DFT results

Crystal  Symmetry  System  Theory  Remark  Result  lab value
CrNbC2  P-6m2  (11-20) surface, 7.3 Å film  GGA-PBE  doubtful  N(E) within ~0.2 eV of EF 0.853 states/eV per atom  -
tetragonal TaSe4  P4/mcc, No. 124  -  GGA-PBE  -  N(E) within ~0.4 eV of EF 0.270 states/eV per atom  -
tetragonal Ba2TaSnO6  P4/mmm, No. 123  -  MACE-MPA-0 (machine-learned potential)  -  formation energy per atom -2.70 eV per atom  -
trigonal ZrPtSe3Te  P3m1, No. 156  Sb-on-Te substitution (Sb_Te), 1 out of 4  r²SCAN+D3(BJ)  -  lattice parameter a 3.828 Å; lattice constant c 11.54 Å; average nearest-neighbor distance at the 3-coordinate dopant site 2.633 Å; volume change per atom -1.416 %  -
monoclinic Mg3Cd2Be2ZnS8  P2, No. 3  -  HSE06@PBE  -  calculated energy gap 3.65 eV  -
monoclinic cesium trichlorochromate(II) (CsCrCl3)  C2/m, No. 12  -  r²SCAN  not the ground state  lattice parameter a 12.62 Å; lattice parameter b 7.223 Å; lattice constant c 6.260 Å; ρ 3.391 g cm⁻³; average nearest-neighbor distance ⟨dNN⟩ 2.645 Å; lattice parameter β (conventional cell) 91.46 °  -
tetragonal Pd5AlI2  I4/mmm, No. 139  2D slab, 2-layer stack  r²SCAN  -  N(E) within ~0.2 eV of EF 0.394 states/eV per atom  -
tetragonal PbSnTe2  P4/mmm, No. 123  (110)-oriented surface, 19.4-Å-thick slab  RPBE  doubtful: it includes the strain energy of another functional's geometry  surface formation energy -0.08 J/m^2  -
trigonal TaSi2C3  P3m1, No. 156  Sc-on-Ta substitution (Sc_Ta) (site 2 of 2), 1 out of 8  r²SCAN+rVV10  -  N(E) within ~0.4 eV of EF 0.141 states/eV per atom  -
monoclinic Sn2SeTe  P2_1/m, No. 11  2D slab, 2-layer stack  LDA  -  calculated energy gap 0.82 eV  -
CdI2-type hafnium(IV) selenide  -  2D slab, 2-layer stack  PBE+D3(BJ)  -  cleavage energy Ecl 0.45 J/m^2  -
GeSi7  Cm  Al substituting for Si (site 4 of 7), 1.59% Al  r²SCAN  -  lattice parameter a 12.84 Å; lattice parameter b 3.871 Å; lattice constant c 6.706 Å; average nearest-neighbor distance at the 4-coordinate dopant site 2.429 Å; volume change per atom 0.372 %  -
orthorhombic Fe3CoF8  Cmmm, No. 65  neutral interstitial H (H_i), supercell size: 24 atoms  GGA-PBEsol  doubtful: the moment doesn't fit the electron count, so bands are partly filled on this k-mesh  net spin magnetic moment per cell 2.787 Bohr magnetons; maximum site-projected spin moment 3.566 Bohr magnetons  -
trigonal Cd2SeTe  P3m1, No. 156  As-on-Te substitution (As_Te), 1 out of 9  GGA-PBE  -  lattice parameter a 4.500 Å; lattice constant c 7.440 Å; average nearest-neighbor distance at the 4-coordinate dopant site 2.622 Å; volume change per atom -1.403 %  -
dolomite-type BaB2TiO6  R-3  -  r²SCAN  -  lattice parameter a 5.044 Å; lattice constant c 16.41 Å  a = 5.026, c = 16.397 Å (single crystal, single-crystal X-ray diffraction)
orthorhombic AgCu2Sn  Pmn2_1, No. 31  -  GGA-PBEsol  -  lattice parameter a 4.431 Å; lattice parameter b 5.030 Å; lattice constant c 5.508 Å; ρ 9.567 g cm⁻³; average nearest-neighbor distance ⟨dNN⟩ 2.701 Å; minimum distance between any two atoms 2.677 Å  -
monoclinic VCo4Ni3Si4  Pm, No. 6  -  GGA-PBEsol  -  N(E) within ~0.4 eV of EF 0.816 states/eV per atom  -
monoclinic Ga2Te2S  Cc, No. 9  neutral Ga-site vacancy (V_Ga) (next to 2 S and 2 Te), supercell size: 40 atoms  PBEsol+D3  doubtful: the moment doesn't fit the electron count, so bands are partly filled on this k-mesh  calculated largest spacing between adjacent energy levels near the Fermi level 0.478 eV; calculated highest occupied to lowest unoccupied eigenvalue gap 0.000 eV  -
monoclinic Ge2AsP  Cm, No. 8  2D slab, 2-layer stack  PBE+D3(BJ)  -  average nearest-neighbor distance ⟨dNN⟩ 2.406 Å; thickness d from the bottommost to the topmost atom 11.34 Å; avg. interlayer spacing 6.338 Å  -
TiB  Pnma  Hf substituting for Ti, 25% Hf  GGA-PBEsol  -  N(E) within ~0.4 eV of EF 0.540 states/eV per atom  -
trigonal WMo3N4  P-3m1, No. 164  neutral N-site vacancy (V_N) (next to 3 Mo and 3 W), supercell size: 32 atoms  GGA-PBE  -  N(E) within ~0.4 eV of EF 0.426 states/eV per atom  -
rhombohedral InGaPAs  R3m, No. 160  (11-20)-oriented surface, 4.1-Å-thick slab  GGA-PBE  -  ionization potential 5.33 eV  -
MnSiSb2  P3m1  -  PET-OMat-S (machine-learned potential)  -  stiffness matrix element C44 4.38 GPa; ν (Hill average) 0.411; polycrystalline longitudinal elastic wave velocity vl 3.056 km/s; polycrystalline shear wave velocity 1.190 km/s; Debye temperature derived from elastic moduli 131.0 K  -
monoclinic ScBAs2  Cm, No. 8  Sn-on-Sc substitution (Sn_Sc) (12-fold site), 1 out of 9  GGA-PBE  -  ΔE_sub 2.65 eV  -